First-principles data

Compound & Symmetry & Case & experiment & Method & Remark & Result \\
\hline
GePtS$_2$Se$_2$ & P2/m, No. 10 & - & - & HSEsol & - & theoretical direct gap E$_g$,dir 0.772 eV \\
Hf$_2$ZrSe$_3$S$_3$ & - & sheet & - & DFT (PBEsol) & - & ⟨d$_{NN}$⟩ 2.570 Å; separation of the outermost nuclei along the surface normal 3.213 Å; unit cell dimension a 6.341 Å; b-axis lattice constant 10.99 Å; Se–neighbour distance averaged over the 3 closest atoms 2.667 Å; S–neighbour distance averaged over the 3 closest atoms 2.532 Å \\
TaNb2V3N6 & P31m & - & - & DFT-LDA & - & volume per atom 11 Å³ per atom \\
Li$_6$SbAsO$_8$ & P2, No. 3 & Va$_\text{O}^{0}$ defect (next to 1 As), supercell size: 32 atoms & - & PBE+D3(BJ) & - & theoretical largest energy gap near the Fermi level 2.630 eV; theoretical energy separation between the highest filled and lowest empty states 2.630 eV \\
Zr$_2$Ti$_2$CrN$_5$ & Immm, No. 71 & - & - & DFT (PBEsol) & - & formation energy per atom -1.6 eV atom⁻¹ \\
cubic potassium metaniobate & - & - & KNbO3 (orthorhombic perovskite, Amm2): formation enthalpy -1336 kJ/mol (powder, 298 K, oxide melt solution calorimetry with thermochemical cycle) & SevenNet-0 (machine-learned potential) & - & formation energy per atom -2.5 eV atom⁻¹ \\
hcp Zn & P63/mmc & (0001) surface, 21.6 Å film & - & DFT (PBEsol) & - & ⟨d$_{NN}$⟩ 2.612 Å; film thickness measured between the outermost atomic centers 19.05 Å; min. internuclear distance 2.612 Å \\
Ir$_2$Pd$_3$(001) surface & Immm, No. 71 & 20.3 Å slab & - & DFT (PBEsol) & - & specific surface energy 2.1 J/m² \\
InGa$_2$Al$_3$N$_6$ & P3m1, No. 156 & - & - & HSE06@PBE & - & theoretical largest energy gap near the Fermi level 2.181 eV; theoretical energy separation between the highest filled and lowest empty states 2.181 eV \\
WO$_3$ (tungstic oxide) & Cmcm, No. 63 & - & WO3 (P21/c): band gap 2.62 eV & DFT (PBE) & - & theoretical largest energy gap near the Fermi level 1.348 eV; theoretical energy separation between the highest filled and lowest empty states 1.348 eV \\
LaCo$_2$Ni$_2$Zn & Ama2, No. 40 & - & - & PET-OMat-S (machine-learned potential) & - & transverse elastic wave velocity in the polycrystal 2.381 km/s; Θ$_D$ (elastic) 322.5 K \\
SrSnF$_4$ & R$\bar{3}$m, No. 166 & H$_\text{F}$ defect (next to 3 Sn and 1 Sr), 1/16 substitution & - & PBEsol+D3(BJ) & doubtful: it includes the strain energy of another functional's geometry & substitutional energy 4.7 eV \\
LaAl$_2$Pb$_2$ & P$\bar{3}$m1, No. 164 & Va$_\text{Al}^{0}$ defect, pure-element reservoirs, 30-atom supercell & - & DFT (PBE) & - & E$_{form}$ 0.3 eV \\
Al$_4$Te$_2$SeS & - & I$_\text{S}$ defect in a sheet, 1/4 substitution & - & DFT (PBEsol) & doubtful: the k-mesh, or the interpolation on it, may be too coarse & substitutional energy 1.4 eV \\
SnSi$_2$Ge$_3$(11$\bar{2}$0) surface & P3m1, No. 156 & slab thickness 4.0 Å, H-passivated & - & r2SCAN meta-GGA & - & E$_{surf}$ with the bulk solid and H$_2$ molecules as reference states 0.219 J/m² \\
M'-YTaO4 & P2/c & neutral Y-on-Ta antisite, 24-atom cell & undoped YTaO4 (P2/c): band gap 5.1 eV (powder, absorption edge and luminescence excitation) & HSE06@PBE & - & theoretical largest energy gap near the Fermi level 4.210 eV; theoretical energy separation between the highest filled and lowest empty states 1.504 eV; largest single-site spin moment (m$_{max}$) 0.299 μB \\
Pd$_3$IrPt$_2$Ge$_3$ & Pm, No. 6 & - & - & DFT (PBE) & - & density of states within about 0.4 eV of the Fermi energy 0.342 states/eV per atom \\
ScNi2 & Fd-3m & Ti substituting for Sc, 1 in 8 & - & r2SCAN meta-GGA & doubtful: it includes the strain energy of another functional's geometry & substitutional energy 0.6 eV \\
TaNbC$_2$ & P$\bar{6}$m2, No. 187 & S$_\text{C}$ defect (next to 3 Nb and 2 Ta), 1/16 substitution & - & DFT (PBE) & doubtful: it includes the strain energy of another functional's geometry & substitutional energy 1.3 eV \\
TiNiSi(110) surface & F$\bar{4}$3m, No. 216 & 7.9 Å slab & - & DFT (PBE) & - & E$_{vac}$ − E$_{CBM}$ 4.0 eV \\
willemite-II trisilicon tetranitride & - & Va$_\text{N}^{0}$ defect, 28-atom supercell, N-rich conditions & - & PET-OMat-S (machine-learned potential) & - & E$_{form}$ 4.5 eV \\
orthorhombic calcium dichloride & Pnnm, No. 58 & S$_\text{Cl}$ defect, with 12.5% sulfur & - & DFT (PBEsol) & - & total spin magnetic moment of the cell 1 μB; largest single-site spin moment (m$_{max}$) 0.490 μB \\
PtNi2 & P2/m & (001) surface, 18.8 Å film & - & MEAM (force field) & - & specific surface energy 1.6 J/m² \\
Ga2SeS & P3m1 & neutral Se-on-S antisite (site 2 of 4), 48-atom cell, from the pure elements & - & SevenNet-0+D3(BJ) (machine-learned potential) & - & E$_{form}$ 0.3 eV \\
Cs$_4$Sb$_3$As$_2$P & Cm, No. 8 & - & - & HSE06@PBE & - & theoretical band gap 0.9 eV \\
Y2Hf2O7 & C2/m & (010) surface, 14.1 Å film & - & DFT-LDA & doubtful: it includes the strain energy of another functional's geometry & specific surface energy 1.5 J/m² \\
rutile zinc(II) fluoride(110) surface & - & 10.2 Å slab & - & DFT (PBE) & - & E$_{vac}$ − E$_{CBM}$ 5.1 eV \\
rock-salt CsCl & Fm-3m & - & CsCl (II): formation enthalpy -433 kJ/mol (298 K) & DFT (PBE) & doubtful: it includes the strain energy of another functional's geometry & formation energy per atom -2.0 eV atom⁻¹ \\
Cd$_3$HgZnTe$_5$(010) surface & Cm, No. 8 & 9.1 Å slab & - & r2SCAN meta-GGA & - & ionization energy 5.4 eV \\
AuCuAl$_2$O$_4$ & P$\bar{6}$m2, No. 187 & - & - & PBE+D3 & - & theoretical largest energy gap near the Fermi level 1.060 eV; theoretical energy separation between the highest filled and lowest empty states 1.060 eV \\
TiTaCo6 & P4/mmm & neutral Ta-on-Ti antisite, 32-atom cell, from the pure elements & - & DFT-LDA & - & E$_{form}$ 0.1 eV \\
TaNbN & P4/nmm, No. 129 & - & - & DFT-LDA & - & density of states within about 0.2 eV of the Fermi energy 0.541 states/eV per atom \\